Simulation summary

Within PBEsol, rock-salt SrO (Fm-3m) is found to have a calculated band gap of 3.15 eV. When it is measured, the band gap is 5.8 eV.
rock-salt lead selenide (Fm-3m) was studied in GW (G0W0 from PBE), where its calculated band gap equals 0.59 eV. Measurements on it find a band gap of 0.27 eV (approximate).
Within GW (G0W0 from PBE), hexagonal lithium peroxide (P6_3/mmc) (-3% equibiaxial strain in (11-20)) is found to have a calculated band gap of 5.49 eV. In the lab, unstrained LiO (P63/mmc) shows an optical gap of 3.0 eV (powder, 295 K, UV/Vis diffuse reflectance).
Within PBE0@PBE, zinc germanium nitride (R-3m) (-2.4% equibiaxial strain in (0001)) is found to have a calculated band gap of 2.89 eV. When unstrained ZnGeN2 (orthorhombic, Pna21) is measured, the band gap is 3.3 eV (direct).
c-boron nitride (at 2 GPa) was studied in GW (G0W0 from PBE), where its calculated band gap equals 6.06 eV. In the lab, BN (cubic, F-43m) at ambient pressure shows a band gap of 6.1 eV.
Within HSE06@PBE, cubic sodium sulfide (-2% equibiaxial strain in (001)) is found to have a calculated band gap of 3.58 eV.
zinc-blende aluminum arsenide (F-43m) was studied in B3LYP, where its calculated band gap equals 2.98 eV. Measurements on it find a band gap of 2.2 eV (zinc blende, 300 K).
ordered Mg0.5Hg0.5S (P-4m2) was studied in GW (G0W0 from PBE), where its calculated band gap equals 1.98 eV.